Simulation summary

[HSE06] trigonal NiAsO3 in P-31m, temperature: 300: proportion of heat-carrying phonon scattering due to 4-phonon interactions at room temperature (Peierls-Boltzmann equation, HSE06 hybrid functional) = 3.0 %, phonon MFP at 50% of cumulative κL at room temperature from the HSE06 Boltzmann transport equation = 81.7 nm
[r2SCAN] orthorhombic Ta3C2(130) slab in Immm: γ_surf = 2.31 J/m^2
[r2SCAN+U with the gap of HSE06, with independent particles] monoclinic NdVO3 in P2_1/m: film extinction coefficient at 248 nm = 0.16, refractive index n of the film at 248 nm = 2.53
[r2SCAN+rVV10] InF3 in R-3c, (01-12) surface: γ_surf = 0.91 J/m^2
[r2SCAN+rVV10] orthorhombic ScAsS in Pnma, temperature: 300 (remark: without scattering by electrons): largest eigenvalue of κ_lat (r2SCAN, phonon BTE, T = 300 K) = 13.35 W/m-K, mean κ_lat at room temperature with no phonon–isotope scattering (r2SCAN phonon BTE) = 9.87 W/m-K, phononic thermal conductivity κph parallel to the crystallographic a axis at room temperature from the BTE at the r2SCAN level = 3.49 W/m-K, b-axis κl at room temperature obtained by solving the BTE with the r²SCAN functional = 13.35 W/m-K, lattice thermal conductivity along [001] at room temperature obtained by solving the BTE with r2SCAN force constants = 12.66 W/m-K
[r2SCAN] Cu2InS3 in Fdd2: volumetric mass density = 4.73 g/cm3, ΔE vs. competing phases = -5 meV atom⁻¹, cohesive energy per atom = 3.71 eV atom⁻¹, density of states at the Fermi level = 0.45 per eV per atom
[Meep, on r2SCAN] Sr2Au3Zn2 in Cmcm: wire-grid polarisation extinction ratio for 365 nm light = 16.8 dB, wire grid polarizer transmission (365 nm) = 61 %
[r2SCAN+rVV10] rhombohedral Y4Sb3S in R-3m: modulus of elasticity in shear = 45 GPa, tensile modulus = 111 GPa
[r2SCAN] tetragonal TaW2 in I4/mmm: average volume per atom = 16.5 Å³/atom
[r2SCAN+D4] ScTe5 in Cmcm: magnetic moment per atom = 0.00 μB/atom
[r2SCAN] Mg2VO3 in P-3m1: frequency of the lowest-lying optic mode at the zone centre = 213 cm^-1
[r2SCAN] tetragonal Y4In2N in I4/mmm: E_form = -0.93 eV atom⁻¹
[an optimally tuned hybrid] wurtzite aluminium nitride in P6_3mc: calculated band gap Eg = 6.51 eV; vs lab value: band gap = 6.0 eV (wurtzite, 300 K)
[HSE06] monoclinic SrCa3Ti4O12 in Pm: E_form = -3.26 eV atom⁻¹
[HSE06] spinel cobalt(II) chromite: calculated band gap Eg = 3.85 eV; vs lab value: band gap = 2.5 eV (single crystal, 10 K, optical conductivity onset from reflectivity)
[r2SCAN] rhombohedral Tb2Fe3Al in R-3m: average volume per atom = 17.4 Å³/atom
[HSE06] stannite copper magnesium tin sulfide: calculated smallest direct gap = 1.51 eV; vs lab value: band gap = 1.6 eV
[Boltzmann equation in PET-OMat, on a structure that the potential relaxed and DFT didn't] orthorhombic nickel orthovanadate in Cmce, temperature: 300 (remark: without scattering by spins): direction-averaged lattice thermal conductivity at room temperature from the phonon BTE with a machine-learning interatomic potential = 9.18 W/m-K, largest eigenvalue of the κl tensor at room temperature (MLIP + BTE) = 10.29 W/m-K, lattice thermal conductivity along the least conductive direction at room temperature (BTE, machine-learned potential) = 8.25 W/m-K, max-to-min anisotropy ratio of the phonon thermal conductivity at room temperature from BTE calculations with a machine-learned force field = 1.25, average lattice thermal conductivity without isotope scattering at room temperature from the Boltzmann transport equation with a machine-learned interatomic potential = 9.25 W/m-K, BTE-calculated a-axis lattice thermal conductivity κL at room temperature using a machine learning potential (MLP) = 10.29 W/m-K
[r2SCAN] orthorhombic Y2NiGaSn5 in Amm2: average volume per atom = 23.8 Å³/atom
[r2SCAN+U, with HSE06's ε∞] triclinic ZnNi3B4O10 in P1: max. k_t² = 1.3 %, highest longitudinal piezoelectric g constant = 62.6 mV m/N, maximum energy harvesting figure of merit e31,f²/ε = 6.0 GPa, highest piezoelectric coupling k² for thickness-shear vibration = 4.7 %
[Boltzmann equation in r2SCAN+U] monoclinic LiMn16O32 in Pm: relative contribution of phonon coherences to the lattice thermal conductivity at room temperature (BTE, r2SCAN+U) = 6.00 %, mean fractional phonon linewidth ⟨Γ/ω⟩ at room temperature from r²SCAN+U = 1.3 %
[r2SCAN] monoclinic Co5Ga in C2/m: average volume per atom = 11.3 Å³/atom
[HSE06] K2Ca2Si2O7 in C2/m: calculated smallest direct gap = 5.24 eV
[HSE06] zircon-type lutetium vanadate: average volume per atom = 12.8 Å³/atom; vs lab value: volume = 12.80 Å³/atom (298 K, diffraction)
[r2SCAN] MoCr3 in Cmcm, (130) surface: work function Φ = 4.10 eV
[r2SCAN] ScAlGe in Cmcm: modulus of elasticity in shear = 63 GPa, tensile modulus = 155 GPa
[full matrix elements in PBEsol, on HSE06's bands] trigonal InGeO3 in P-31m: mobility of electrons from a full-matrix-element calculation = 250 cm²/Vs
[Boltzmann equation in r2SCAN] LiInSi2O6 in C2/c: off-diagonal fraction κOD/κL at room temperature (BTE, r2SCAN) = 5.99 %, highest-to-lowest directional ratio of lattice thermal conductivity κl at room temperature obtained by solving the BTE with r2SCAN force constants = 1.98, lattice thermal conductivity along the least conductive direction at room temperature (r2SCAN) = 5.60 W/m-K, mean relative phonon linewidth at room temperature (BTE, r2SCAN) = 1.90 %, isotropic average of the lattice thermal conductivity tensor at room temperature (Boltzmann transport, r2SCAN meta-GGA) = 7.74 W/m-K
[r2SCAN, with independent particles] trigonal TbAlSi2 in P-3m1: film extinction coefficient at 193 nm = 2.38, refractive index n of the film at 193 nm = 0.88, thickness for OD 3 at 193 nm = 48 nm
[r2SCAN] orthorhombic Ca3Ti2O7 in Cmcm: calculated band gap Eg = 2.69 eV; vs lab value: Ca3Ti2O7 (Cmc21): band gap = 3.94 eV (single crystal, 300 K, optical absorption)
[vdW-DF-cx] rhombohedral Bi2Ge3Te6 in R3m: E_form = -0.12 eV atom⁻¹; vs lab value: Bi2Ge3Te6 (R-3m): formation enthalpy = -234 kJ/mol
[HSE06] Ag4O3 in I41/amd: largest local moment = 0.43 μ_B, volume magnetization μ0M = 0.00 T, min(E_non-FM) − EFM = -43 meV per magnetic atom